Q: What does HSE06@PBE give for Ag2IBr [P4/nmm]?
A: The calculated band gap is 1.84 eV.

Task: estimate the PBE+D3(BJ) result for a sheet of Ga2TeSe [Cm] (2 layers).
Answer: calculated band gap 1.23 eV
Experimentally, GaTe0.5Se0.5 (alloy, monoclinic, C2/m) has a band gap of 1.8 eV (nanostructure, photoluminescence).

Task: estimate the AM05 result for Bi2SeSI2 [Pmc21] (remark: doubtful: it relaxed to a cell whose proportions differ from the given one's by over 8%).
Answer: volume 35.2 Å³ per atom

Q: What does DFT (PBEsol) give for monoclinic HfTi3Si4 [Pm]?
A: The density of states within about 0.4 eV of the Fermi level is 0.378 states/eV per atom.

Task: estimate the DFT (PBE) result for orthorhombic BaSiN2(001) [Cmce] (d_slab = 3.8 Å).
Answer: mean distance to the nearest neighbour 1.896 Å, distance between the film's outermost nuclei 2.594 Å and shortest distance between two atoms 1.657 Å

Q: What does SevenNet-0 (machine-learned potential) give for rhombohedral CuZn [R-3m]?
A: The volume is 13.0 Å³ per atom.
Experimentally, CuZn (Pm-3m) has a volume of 12.77 Å³/atom (diffraction).

Q: What does DFT (PBEsol) give for orthorhombic TiSi(100) [Cmmm] (d_slab = 7.2 Å)?
A: The mean distance to the nearest neighbour is 2.618 Å, the distance between the film's outermost nuclei is 5.473 Å and the shortest distance between two atoms is 2.586 Å.

Q: What does r²SCAN+rVV10 give for a sheet of GeBi2Te4 [R-3m] (2 layers)?
A: The cleavage energy is 0.30 J/m².